First-principles data

Task: estimate the r²SCAN result for Nb3MoCo8 in P-4m2, #115.
Answer: theoretical electronic band gap 0.00 eV

Task: estimate the MACE-MPA-0 (machine-learned potential) result for Zr3Mo3GaSn in R3, #146 (uniaxially strained by +1.5% along [1-100]).
Answer: average volume per atom 18.5 Å³ per atom

Q: What does PET-OMAD-S+D3(BJ) (machine-learned potential) give for HfSn3O8 in Pmmm, #47 (at 1.5 gigapascals)?
A: The average volume per atom is 10.6 Å³ per atom.

Task: estimate the GGA-PBEsol result for La2ScAlO6 in R-3, #148 (-2% isotropic strain within the (0001) plane).
Answer: strain perpendicular to the (0001) plane 1.524 %

Q: What does GGA-PBEsol give for RuFe in Cm, #8 (-1% isotropic strain within the (001) plane) (remark: doubtful)?
A: The lattice parameter along the a axis is 8.365 Å, the unit cell dimension b is 2.548 Å, the unit cell dimension c is 7.205 Å, the theoretical density is 11.22 g/cm^3, the nearest-neighbor distance averaged over all atoms is 2.493 Å and the shortest center-to-vertex distance in the Fe coordination polyhedron is 2.473 Å.

Task: estimate the GGA-PBEsol result for MnZnO3 in R32 (-1.5% biaxial strain in the (0001) plane).
Answer: lattice parameter along the a axis 4.924 Å, unit cell dimension c 13.44 Å, theoretical density 5.942 g/cm^3, nearest-neighbor distance averaged over all atoms 1.901 Å, shortest center-to-vertex distance in the Zn coordination polyhedron 1.961 Å and d_max from Zn to its first coordination shell 2.192 Å

Task: estimate the AM05 result for cesium strontium iodide (CsSrI3) in Pm-3m, #221.
Answer: formation energy from the elements -1.97 eV/atom

Q: What does LDA give for B2 CoFe in Pm-3m, #221 (at 3 gigapascals)?
A: The magnetic moment per atom is 2.12 μB/atom.
Measurements on CoFe (ordered CsCl type, Pm-3m) at ambient pressure find a saturation moment per atom of 2.5 μB (298 K, atomically ordered, approximate value).

Q: What does GGA-PBEsol give for Al2Au in I4/mcm, #140 (at the lattice parameters of Al2Cu)?
A: The nearest-neighbor distance averaged over all atoms is 2.465 Å and the average nearest-neighbor distance at the 10-coordinate Au site is 2.557 Å.

Q: What does GGA-PBEsol give for indium mononitride (InN) in F-43m, #216 (uniaxially strained by +1.5% along [110])?
A: The average volume per atom is 15.6 Å³ per atom.
When unstrained InN (P63mc) is measured, the volume is 15.39 Å³/atom (diffraction).

Q: What does GGA-PBEsol give for Ag3Cu5O4 in Cm, #8?
A: The directionally averaged hole effective mass (harmonic mean) is 0.649 m_0.

Task: estimate the r²SCAN+SOC result for B2NP in P-4m2, #115.
Answer: directionally averaged hole effective mass (harmonic mean) 0.307 m_0

Q: What does GGA-PBE give for InGaN2 in P-4m2, #115 (uniaxial [110] strain of +3%, laterally clamped)?
A: The strain energy is 6.691 meV/atom and the uniaxial stress (tension positive) is 5.612 GPa.

Task: estimate the PET-MAD-S 1.6 (machine-learned potential) result for dizirconium silicide (Zr2Si) in I4/mcm, #140 (+1.5% isotropic strain within the (001) plane).
Answer: strain energy 6.346 meV/atom and half-trace of the in-plane stress tensor (compression negative) 3.408 GPa

Task: estimate the rev-vdW-DF2 result for PIN (Pb2InNbO6) in Pmm2, #25.
Answer: theoretical density 7.851 g/cm^3, nearest-neighbor distance averaged over all atoms 2.044 Å, lattice parameter along the a axis 3.909 Å, unit cell dimension b 7.950 Å, unit cell dimension c 4.888 Å and average nearest-neighbor distance at the 5-coordinate Nb site 1.949 Å

Task: estimate the rev-vdW-DF2 result for Sr3Hf2O7 in I4/mmm, #139 (at the lattice parameters of Sr3Ru2O7).
Answer: theoretical Eg (direct) 3.957 eV

Task: estimate the GGA-PBE result for InCoF4 in P-43m, #215.
Answer: highest spin magnetic moment among all atomic sites 2.466 μB

Task: estimate the PET-OMat-S (machine-learned potential) result for delafossite AgScO2.
Answer: average volume per atom 14.2 Å³ per atom

Task: estimate the GGA-PBEsol result for Ge5HfN8 in I-4, #82 (remark: doubtful).
Answer: directionally averaged hole effective mass (harmonic mean) 0.939 m_0

Q: What does GGA-PBEsol give for BaSrZr2O6 in P4/mmm, #123 (-2.4% isotropic strain within the (110) plane)?
A: The directionally averaged hole effective mass (harmonic mean) is 1.232 m_0.

Q: What does PET-OMat-S (machine-learned potential) give for NaMnBi in P4/nmm, #129 (-0.75% isotropic strain within the (110) plane)?
A: The strain energy is 0.260 meV/atom and the half-trace of the in-plane stress tensor (compression negative) is -0.229 GPa.

Q: What does GGA-PBE give for Mo2WN3 in Cmc2_1, #36?
A: The D(E) averaged from about 0.4 eV below to about 0.4 eV above EF is 0.453 states/eV per atom.

Task: estimate the GGA-PBE result for Ba2RuNbO6 in P4/mmm (remark: doubtful).
Answer: near-EF spin polarization -38.63 %

Task: estimate the optB86b-vdW result for spinel FeCo2S4.
Answer: D(E) averaged from about 0.4 eV below to about 0.4 eV above EF 0.678 states/eV per atom

Task: estimate the TPSS result for K2ClBr in R-3m, #166.
Answer: average volume per atom 35.6 Å³ per atom

Task: estimate the PBE+D3(BJ) result for GeSiC2 in R3m.
Answer: lattice parameter along the a axis 3.173 Å, theoretical density 3.445 g/cm^3, nearest-neighbor distance averaged over all atoms 1.835 Å, shortest center-to-vertex distance in the Ge coordination polyhedron 1.837 Å and d_max from Ge to its first coordination shell 1.837 Å

Task: estimate the r²SCAN result for Pt6PbSi2 in P-6, #174.
Answer: D(E) averaged from about 0.2 eV below to about 0.2 eV above EF 0.187 states/eV per atom

Q: What does GGA-PBEsol give for ZrCu3O4 in P2/m (at 1.5 GPa)?
A: The theoretical electronic band gap is 0.00 eV.

Task: estimate the GGA-PBEsol result for ErNbC2 in R-3m, #166.
Answer: electronic DOS g(EF) 1.761 states/eV per atom, avg. Fermi velocity vF 0.957 10⁵ m/s, near-EF spin polarization -89.14 % and highest spin magnetic moment among all atomic sites 2.735 μB

Task: estimate the PET-MAD-S 1.6 (machine-learned potential) result for ScInN2 in P4/mmm, #123 (uniaxially strained by -0.5% along [110]) (remark: without LO-TO splitting).
Answer: highest-frequency Γ mode without LO–TO splitting 516 1/cm

Q: What does PET-OMat-S+D3(BJ) (machine-learned potential) give for In3GaSe3S in P3m1, #156?
A: The minimum optical phonon frequency ω_min at the Γ point (imaginary modes negative) is 18.64 1/cm.

Q: What does LDA give for yttrium(III) fluoride (YF3) in Fm-3m, #225 (at the lattice parameters of BiF3)?
A: The conduction-band effective mass is 0.88 m_0.